Simulation summary

Calculations on rock-salt CaS (under an applied pressure of 1 GPa) with GGA-PBEsol (remark: without LO-TO splitting) yield a highest zone-center phonon of 239 cm⁻¹. In experiments on CaS (Fm-3m) at ambient pressure, the highest zone-centre phonon is 229 cm⁻¹ (single crystal, infrared reflection).
Calculations on W2Mo [P-3m1] with EAM (force field) (remark: without LO-TO splitting) yield a highest zone-center phonon of 244 cm⁻¹.
Calculations on α-Ti [P63/mmc] (-2.4% biaxial strain in the (0001) plane, other dimensions held) with r²SCAN (remark: without LO-TO splitting) yield a highest zone-center phonon of 198 cm⁻¹.
With GGA-PBEsol, we obtain for L12 Cu₃Au [Pm-3m, No. 221] (under an applied pressure of 12 GPa) (remark: without LO-TO splitting) a highest zone-center phonon of 261 cm⁻¹.
Calculations on PbCa₂ [Fm-3m, No. 225] with GGA-PBEsol (remark: without LO-TO splitting) yield a highest zone-center phonon of 169 cm⁻¹.
Calculations on 2H-ZnSe with GGA-PBEsol (remark: without LO-TO splitting) yield a highest zone-center phonon of 214 cm⁻¹. In the lab, ZnSe (zinc blende, F-43m) shows a highest zone-centre phonon of 205 cm⁻¹ (powder, 300 K, Raman scattering).
With GGA-PBEsol, we obtain for CuScAs₂ [P4/nmm, No. 129] (remark: without LO-TO splitting) a highest zone-center phonon of 237 cm⁻¹.
With GGA-PBEsol, we obtain for Zr₂NbCN₂ [I4mm, No. 107] (remark: without LO-TO splitting) a highest zone-center phonon of 605 cm⁻¹.